First-principles data

Formula; Space group; System; Theory; Remark; Result; measured
orthorhombic ThVB4; #65; -; PBE; -; "D_calc 8.25 g/cm3; E_hull (compound itself excluded from the hull) 1 meV atom⁻¹; cohesive energy of the solid 6.78 eV per atom; electronic density of states at the Fermi level N(EF) 0.22 per eV per atom"; -
rhombohedral Al2GeVO6; #148; -; r²SCAN; -; "maximum local moment m_max 2.06 Bohr magnetons; saturation magnetization 0.00 T; energy change from FM to the most stable non-FM ordering -339 meV per magnetic atom"; -
rhombohedral Sr2BN2Br; #166; -; r²SCAN+rVV10; -; E_f -1.64 eV per atom; -
tetragonal LaPtSi3; #107; -; PBE; -; magnetic moment per atom 0.00 Bohr magnetons per atom; -
orthorhombic FeCoP; #62; -; PBE; -; calculated energy gap 0.00 eV; -
trigonal AlGeSe; #164; -; r²SCAN+rVV10; -; magnetic moment per atom 0.00 Bohr magnetons per atom; -
orthorhombic LiBaLaBeO4; #36; -; PBE; -; E_f -2.61 eV per atom; -
orthorhombic VRe3B2; #42; -; r²SCAN; -; atomic volume 11.2 Å³ per atom; -
orthorhombic FeB2 (iron diboride); #62; -; r²SCAN; -; "D_calc 6.06 g/cm3; cohesive energy of the solid 5.82 eV per atom"; -
cubic Fe3Sn; #225; -; PBE; -; E_f 0.09 eV per atom; -
tetragonal RbNbBr8; #119; -; HSEsol; -; E_f -0.91 eV per atom; -
ZnAl3TiN5; P3m1; -; HSE06; -; "calculated minimum vertical gap between the valence and conduction bands 2.61 eV; D_calc 4.20 g/cm3"; -
monoclinic Li3Ni2RuO6; #12; -; r²SCAN; -; "D_calc 5.19 g/cm3; E_hull (compound itself excluded from the hull) -8 meV atom⁻¹; cohesive energy of the solid 4.72 eV per atom"; -
PbSbF5; Cm; -; PBE0; -; magnetic moment per atom 0.00 Bohr magnetons per atom; -
orthorhombic CsAlCl4 (cesium tetrachloroaluminate); #62; -; r²SCAN+rVV10; -; calculated energy gap 6.23 eV; -
orthorhombic LiBO2 (lithium metaborate); #29; -; r²SCAN; -; "D_calc 2.89 g/cm3; E_hull (compound itself excluded from the hull) -25 meV atom⁻¹; cohesive energy of the solid 5.92 eV per atom"; LiBO2 (phase not stated): density 2.18 g/cm³ (298 K, monoclinic)
orthorhombic CoInCl3; #62; -; r²SCAN+U; -; calculated energy gap 2.11 eV; -
ThNiBeSi2; I-4m2; -; r²SCAN; -; bulk modulus B0 145 GPa; -
orthorhombic MnPdAs; #62; -; r²SCAN; -; "μ₀H_A (r²SCAN) 0.7 T; κ (magnetic hardness, r2SCAN) 0.59; r2SCAN upper bound on the energy product 189 kJ/m³; μ_0M (r2SCAN) 0.97 T"; -
monoclinic PbGe(AsO4)2; #12; -; r²SCAN; -; E_f -1.48 eV per atom; -
TlBaLaCuO5; C2; -; r²SCAN; -; "maximum local moment m_max 0.50 Bohr magnetons; saturation magnetization 0.00 T; energy change from FM to the most stable non-FM ordering -74.4 meV per magnetic atom"; -
tetragonal MgIn2F4; #139; -; HSE06; -; calculated energy gap 3.26 eV; -
hexagonal Li2O2 (lithium peroxide); #189; -; r²SCAN; -; "D_calc 2.37 g/cm3; E_hull (compound itself excluded from the hull) 14 meV atom⁻¹; cohesive energy of the solid 3.72 eV per atom"; Li2O2 (P63/mmc): density 2.31 g/cm³
tetragonal Cs2NbSeBr5; #107; -; HSE06; -; calculated energy gap 2.19 eV; -
orthorhombic MnCN2 (manganese carbodiimide); #62; -; r²SCAN+rVV10; -; "maximum local moment m_max 3.81 Bohr magnetons; saturation magnetization 0.00 T; energy change from FM to the most stable non-FM ordering -170 meV per magnetic atom"; -
hexagonal NaCaCrF6; #182; -; r²SCAN+U; the magnetic order is undecided; "maximum local moment m_max 2.41 Bohr magnetons; saturation magnetization 0.29 T; energy change from FM to the most stable non-FM ordering 0.0 meV per magnetic atom"; -
WCrSi; Cmcm; no spin; r²SCAN; -; E_f -0.16 eV per atom; -
chalcopyrite silver gallium sulfide; -; -; vdW-DF3-opt2; -; atomic volume 21.6 Å³ per atom; volume 21.15 Å³/atom (diffraction)
KLiTiF6; P4/nmm; -; r²SCAN+U; -; magnetic moment per atom 0.00 Bohr magnetons per atom; -
orthorhombic SrFeO2F; #46; -; r²SCAN+U; -; calculated energy gap 2.84 eV; -
double perovskite NaBa2ReO6; -; -; r²SCAN+rVV10; -; magnetic moment per atom 0.00 Bohr magnetons per atom; -
Ba2ZnUO6; Fm-3m; -; r²SCAN; -; "D_calc 7.56 g/cm3; cohesive energy of the solid 5.83 eV per atom"; -